Computed values

Formula; Space group; Case; Method; Remark; V/N [A^3/atom]; measured
As₂Ga₂P₃Sb₃; Imm2; -; GGA-PBE; -; 26; -
NV; P6₃/mmc; (0001) plane strained biaxially by -3%; PET-OMat-S (machine-learned potential); -; 8; unstrained NV (Fm-3m): volume = 8.82 Å³/atom (293 K, diffraction)
NbO₆Sc₂Sr; R32; -; r²SCAN+SOC; -; 13; -
WMo2; Fmmm; -; MACE-MPA-0 (machine-learned potential); -; 16; -
Au₃PdSn; P3m1; (0001) plane strained biaxially by -2.25%; r²SCAN; -; 19; -
AsFeMn; P4/nmm; -; GGA-PBE; -; 14; volume = 14.00 Å³/atom (diffraction)
GeS₆Si₂; C222; -; GGA-PBEsol; -; 27; -
Eu₂Mg₂P₆Sr₃; Pbam; -; PBE+U; -; 26; -
Ge₅Si; P3̄m1; -; GGA-PBEsol; -; 22; -
CGe₂Si; P4̄m2; uniaxial [100] strain of +1.5%; GGA-PBE; -; 17; -
In7AlN8; Pm; +1% biaxial strain in the (001) plane; PET-OMAD-S (machine-learned potential); -; 15; -
Ba₂HfO₆Ti; Fm3̄m; -; r²SCAN; doubtful: the cells may differ in a second way, such as a distortion that only some of them made, so their differences needn't come from the stated change; 14; -
CN₂Ta₃; P6₃/mmc; -; MACE-MPA-0 (machine-learned potential); -; 11; -
MgP₂Si; Pna2₁; -; DFT-LDA; -; 21; MgP2Si (I-42d): volume = 20.65 Å³/atom (diffraction)
GeTiO4; Cmmm; -; SCAN; -; 10; -
HfN₆Nb₂Zr₃; P3m1; (0001) plane strained biaxially by -1%; PET-OMat-S (machine-learned potential); -; 12; -
wurtzite BeO; -; (0001) plane strained biaxially by -1%; r²SCAN; -; 7; unstrained BeO (P63mc): volume = 6.90 Å³/atom (diffraction)
O₂Si; C2; -; DFT-LDA; -; 17; O2Si (P3121): volume = 12.58 Å³/atom (diffraction)
BiAlO2Te; I4mm; -; GGA-PBE; -; 19; -
Al₂As₃Ga₄P₃; P4̄m2; -; DFT-LDA; -; 21; -
Mg₃NZn; Pm3̄m; -; GGA-PBE; -; 16; -
luzonite-type As₄Ga₃In; -; -; r²SCAN; -; 24; -
Ca2SiCO6; R32; +1.2% biaxial strain in the (0001) plane; SevenNet-l3i5 (machine-learned potential); -; 14; -
FeSiZn₂; Fm3̄m; -; r²SCAN; not the ground state; 14; -
Cd₄Hg₂SSe₅; P3m1; (112̄0) plane strained biaxially by -0.8%; GGA-PBE; -; 29; -
In2GaSb3; Imm2; -; GGA-PBEsol; -; 32; -
4H-Ge; P63/mmc; +3% biaxial strain in the (0001) plane; GGA-PBE; -; 25; unstrained Ge (Fd-3m): volume = 22.63 Å³/atom (diffraction)
MoSi2-type Ni₂Ta; -; -; r²SCAN; -; 13; volume = 13.23 Å³/atom (diffraction)
hcp Pd; P6₃/mmc; pressurized to 4.5 GPa; r²SCAN; -; 15; Pd (Fm-3m) at ambient pressure: volume = 14.71 Å³/atom (diffraction)
WSi2C3; P3m1; -; GGA-PBE; -; 11; -
La₂LuO₆Y; P3m1; P3m1 ordering, 40% unlike pairs; SevenNet-0 (machine-learned potential); -; 15; -
Ta2NbN3; P-6; -; GGA-PBEsol; -; 11; -